Computed values

crystal, symmetry, system, measured, method, remark, result
scandium indium gallium nitride (Sc2In2GaN5), R3m, -, -, MACE-MPA-0 (machine-learned potential), -, volume 11.8 Å^3/atom
In4P3Sb, Amm2, -, -, GGA-PBE, -, volume 28.8 Å^3/atom
MnGa4, Im-3m, +3% uniaxial strain along [111], "unstrained MnGa4 (cubic PtHg4 type, Im-3m): ordered moment 0.8 μB (for Mn, 1.5 K, neutron powder diffraction)", rSCAN, -, average DOS within approximately ±0.4 eV of the Fermi level 0.246 states/eV per atom; largest local spin magnetic moment μ_spin 1.933 Bohr magnetons; E_strain 7.646 meV atom⁻¹; uniaxial stress σ (positive in tension) 4.646 GPa
Bi2InSbSe6, -, 2D slab, -, HSE06@PBE, -, calculated Eg 1.27 eV
SnZn2SeTe2, P-3m1, -, -, TPSS, doubtful: it includes the strain energy of another functional's geometry, formation energy -0.27 eV per atom
barium copper iron arsenide (BaCuFeAs2), F222, -, -, GGA-PBE, -, density ρ 6.288 g/cm3; mean nearest-neighbor separation 2.645 Å; a-axis length 5.807 Å; b lattice parameter 5.813 Å; lattice constant c 12.72 Å; average Cu-site bond length (4 nearest neighbors) 2.446 Å
rutile (TiO2), -, -2% biaxial strain in the (001) plane, "unstrained TiO2 (rutile, P42/mnm): band gap 3.02 eV", GFN1-xTB (tight binding), -, calculated Eg 1.43 eV
palladium nickel silicide (PdNi3Si4), Pm, -0.75% biaxial strain in the (001) plane, -, GGA-PBE, -, average DOS within approximately ±0.2 eV of the Fermi level 0.269 states/eV per atom
HgIn5, P-6m2, -, -, DFT-LDA, doubtful: it includes the strain energy of another functional's geometry, formation energy 0.03 eV per atom
lead iron bismuth oxide (Pb2FeBiO6), Fm-3m, at 4 GPa, -, r2SCAN+rVV10, doubtful, volume 13.0 Å^3/atom
gallium aluminum nitride (GaAlN2), P3m1, "+1% biaxial strain in the (0001) plane, other dimensions held", -, HSE, -, calculated minimum direct band gap 3.994 eV
Cd2Hg2Se3Te, Pm, -, -, GGA-PBEsol, without LO-TO splitting, highest phonon wavenumber at q = 0 (without LO–TO splitting) 179 1/cm
GeSSe, P3m1, -, -, PBE+D3(BJ), -, average DOS within approximately ±0.4 eV of the Fermi level 0.216 states/eV per atom
molybdenum phosphide (MoP), P-6m2, -, -, GGA-PBEsol, -, average DOS within approximately ±0.2 eV of the Fermi level 0.386 states/eV per atom; average electron speed at the Fermi level 6.273 10⁵ m/s
TiSiO4, Cmmm, +1.5% uniaxial strain along [001], -, GGA-PBEsol, -, maximum distance from O to its first-shell neighbors 1.986 Å; mean strain normal to the load axis -0.457 %
ZnSiO3 ilmenite, -, -0.75% uniaxial strain along [1-100], unstrained ZnSiO3 (C2/c): volume 11.05 Å³/atom (diffraction), rigid-ion Morse (force field), -, volume 9.0 Å^3/atom
Na4TiP2O9, Cmme, -, -, PET-OMAD-S (machine-learned potential), -, lowest zone-centre optic mode frequency (negative when imaginary) -105.0 1/cm
hafnium zirconium molybdenum nitride (Hf2ZrMoN4), P4mm, at 6 GPa, -, MS2, -, average DOS within approximately ±0.2 eV of the Fermi level 0.417 states/eV per atom
InGaAl2Sb4, P-4m2, -, -, r²SCAN, -, C33 80.64 GPa; C44 36.72 GPa; ν_VRH 0.265; empirical Vickers hardness estimate 4.418 GPa; longitudinal acoustic velocity (polycrystalline average) 4.318 km/s; polycrystalline transverse sound velocity 2.443 km/s
SnHfO2S, P4/mmm, at 6 GPa, -, PET-OMat-S (machine-learned potential), -, volume 16.6 Å^3/atom
TaWCrC, P-6m2, -, -, WC, -, average DOS within approximately ±0.4 eV of the Fermi level 0.757 states/eV per atom
CuZnS2, P3m1, +2% biaxial strain in the (0001) plane, -, PET-MAD-S 1.6 (machine-learned potential), -, E_strain 5.800 meV atom⁻¹; ⟨σ∥⟩ (tension positive) 2.425 GPa
CoRu intermetallic, Pm-3m, -, -, TPSS, -, volume 12.3 Å^3/atom
Al, I4_1/amd, -, "Al (Fm-3m): plasma energy 14.98 eV, product of resistivity and mean free path 7.6 10⁻¹⁶ Ω m² (single crystal, by Fuchs' model, residual resistivity against thickness); Al (fcc, Fm-3m): plasma energy 14.75 eV (optical)", GGA-PBE, -, "average DOS within approximately ±0.2 eV of the Fermi level 0.499 states/eV per atom; average electron speed at the Fermi level 13.71 10⁵ m/s; orientationally averaged unscreened plasma frequency 12.44 eV; in-plane Drude plasma frequency 12.04 eV; intraband plasma frequency ωp (E ∥ c) 13.20 eV; product of resistivity and electron mean free path, averaged over directions 4.810 10⁻¹⁶ Ω m²"